Computed values

| formula | space group | case | functional | remark | result | experiment |
|---|---|---|---|---|---|---|
| SrRuO3 | #74 | - | DFT-r2SCAN | - | volume 12.1 Å³ per atom | SrRuO3 (Pnma): volume = 12.08 Å³/atom (diffraction) |
| Ba2Nb5O9 | #123 | compare: mixture | BEEF-vdW against the same mixture | - | energy in BEEF-vdW above the mixture of its competing phases -9 meV per atom | - |
| Cs2HfS3 | #12 | spin-paired calculation | DFT-r2SCAN | - | formation energy -1.61 eV per atom | - |
| NaNH2 | #82 | - | DFT-r2SCAN | - | formation energy -0.40 eV per atom | NaNH2 (Fddd): formation enthalpy = -123.84 kJ/mol (298 K) |
| IrPSe | #61 | - | HSE06+D3 | - | formation energy -0.87 eV per atom | - |
| Ba2GdBiO6 | #12 | - | DFT-PBE | - | volume 16.6 Å³ per atom | - |
| SrCaFe2O5 | #8 | - | r2SCAN+U | - | density 4.52 g/cm³; energy above competing phases 11 meV/atom | - |
| NaMn3Te4 | #194 | - | DFT-r2SCAN | - | formation energy -0.63 eV per atom | - |
| Ba2Fe4Cr2O11 | #155 | - | r2SCAN+U | - | density 4.81 g/cm³; energy above competing phases 25 meV/atom | - |
| NiMnF6 | #225 | - | DFT-PBE | - | density 3.41 g/cm³; energy above competing phases 23 meV/atom; cohesive energy 4.04 eV/atom | - |
| SrMg2Bi2 | #164 | - | DFT-PBE | - | formation energy -0.60 eV per atom | - |
| B-type Ho2O3 | - | - | DFT-HSE06 | - | density 9.35 g/cm³; energy above competing phases 45 meV/atom | Ho2O3 (Ia-3): density = 8.41 g/cm³ |
| SmNi2Sn2 | #11 | - | DFT-PBE | - | shear modulus 25.4 GPa; Young's modulus 70 GPa | - |
| Ra2TiPoO6 | #44 | - | r2SCANh | - | magnetic moment 0.00 μB per atom | - |
| AsCl7 | P21/m | - | r2SCAN+D4 | - | formation energy -0.49 eV per atom | - |
| H2S3O4Cl8 | #5 | - | r2SCAN+D4 | - | volume 23.2 Å³ per atom | - |
| TaNi4Be2 | P42/mnm | - | DFT-r2SCAN | - | density 9.73 g/cm³; energy above competing phases 186 meV/atom; cohesive energy 5.10 eV/atom; states at Fermi level 0.72 per eV per atom | - |
| ThMn2Ga2 | I4/mmm | - | DFT-r2SCAN | - | largest atomic moment 3.71 μB; magnetisation 0.00 T; size of the spin polarisation at Fermi level 0.0 %; lead of parallel spins over the best other order -161 meV per magnetic atom | - |
| Ra2MnSiO6 | P-3m1 | - | r2SCAN+U | - | magnetic moment 0.00 μB per atom | - |
| Cu2MnS2 | #164 | - | r2SCAN+rVV10 | - | largest atomic moment 4.34 μB; magnetisation 0.00 T; lead of parallel spins over the best other order -11.2 meV per magnetic atom | - |
| Rb2NaCeF6 | #225 | - | r2SCAN+U | - | formation energy -3.53 eV per atom | - |
| Rb3Ag2AuP2 | #12 | - | DFT-r2SCAN | - | calculated least direct gap 1.50 eV | - |
| cubic quadruple perovskite PrMn7O12 | - | - | DFT-r2SCAN | 4f moments left out | magnetic moment 1.40 μB per atom | - |
| LuTaO4 | #88 | - | HSE06+D3 | - | calculated least direct gap 6.24 eV; density 10.03 g/cm³; energy above competing phases 19 meV/atom | LuTaO4 (phase not stated): density = 9.75 g/cm³ |
| K2GeO3 | #36 | - | DFT-r2SCAN | - | formation energy -1.92 eV per atom | - |
| tetragonal perovskite BaTiO3 | - | - | DFT-r2SCAN | - | volume 13.0 Å³ per atom | volume = 12.85 Å³/atom (diffraction) |
| K2Si2O5 | #66 | - | DFT-r2SCAN | - | density 2.39 g/cm³; energy above competing phases 36 meV/atom; cohesive energy 5.50 eV/atom | K2Si2O5 (amorphous): density = 2.468 g/cm³ |
| Re2CoOs4Ir | Amm2 | - | DFT-r2SCAN | - | volume 13.7 Å³ per atom | - |
| MgCuAlH6 | #102 | - | DFT-r2SCAN | - | density 2.60 g/cm³; energy above competing phases 116 meV/atom; cohesive energy 2.60 eV/atom | - |
| Li2PtF6 | P-31m | - | DFT-HSE06 | - | calculated band gap 4.92 eV | - |
| InSn2Cl5 | #14 | - | HSEsol | - | formation energy -1.00 eV per atom | - |
| KCrO2 | R-3m | - | DFT-r2SCAN | - | calculated band gap 2.81 eV | - |